{"compound": "antifluorite lithium telluride", "space_group": "Fm-3m", "system": "+1.2% uniaxial strain along [111]", "method": "PBE+D3", "remark": "doubtful", "calculated band gap [eV]": 1.91}
{"compound": "Ti2CGe MAX phase", "method": "PET-MAD-S 1.6 (machine-learned potential)", "formation energy [eV/atom]": -0.92}
{"compound": "bcc tantalum", "system": "+1% biaxial strain in the (001) plane", "method": "CHGNet 0.3.0 (machine-learned potential)", "mean atomic volume [Å³ per atom]": 18.4, "lab value": "unstrained Ta (Im-3m): volume = 18.01 Å³/atom (diffraction)"}
{"compound": "cubic Hf4CN3", "space_group": "Pm-3m", "method": "PBE", "electronic density of states near the Fermi level (within about 0.2 eV) [states/eV per atom]": 0.257}
{"compound": "cubic barium (Ba)", "space_group": "Im-3m", "system": "at 4.5 GPa", "method": "PBE", "remark": "doubtful", "electronic density of states near the Fermi level (within about 0.2 eV) [states/eV per atom]": 1.117}
{"compound": "YCu", "space_group": "Pm-3m", "method": "PBE", "elastic constant C44 [GPa]": 36.49, "isotropically averaged Drude plasma energy [eV]": 5.063, "ρ_0λ averaged over transport directions [10⁻¹⁶ Ω m²]": 11.56, "Hill-averaged Poisson ratio": 0.284, "speed of sound (longitudinal, polycrystalline) [km/s]": 4.409, "speed of sound (shear waves, polycrystal) [km/s]": 2.420, "lab value": "C44 = 32.3 GPa (300 K, experiment quoted from Morris et al. 2004), Poisson's ratio = 0.3 (from measured elastic constants)"}
{"compound": "rock-salt SrTe", "space_group": "Fm-3m", "method": "PET-OMAD-S (machine-learned potential)", "mean atomic volume [Å³ per atom]": 36.1}
{"compound": "LaAl2Ge2", "space_group": "P-3m1", "system": "-1% uniaxial strain along [0001]", "method": "AM05", "mean atomic volume [Å³ per atom]": 21.9, "lab value": "unstrained LaAl2Ge2 (P-3m1): volume = 22.43 Å³/atom (diffraction)"}
{"compound": "trigonal NiCuAl3", "space_group": "P3m1", "method": "r²SCAN", "K_0 [GPa]": 132}
{"compound": "MgSnN2", "space_group": "R-3m", "method": "PBEsol", "K_0 [GPa]": 170}
{"compound": "RbAuTe", "space_group": "P63/mmc", "method": "PET-OMAD-S (machine-learned potential)", "elastic constant C44 [GPa]": 10.85, "Hill-averaged Poisson ratio": 0.278, "speed of sound (longitudinal, polycrystalline) [km/s]": 2.740, "speed of sound (shear waves, polycrystal) [km/s]": 1.519, "Debye temperature (elastic) [K]": 157.0}
{"compound": "hexagonal Zr2HfC", "space_group": "P63/mmc", "method": "PET-OMat-S (machine-learned potential)", "remark": "without LO-TO splitting", "ω_max(Γ) [cm^-1]": 521}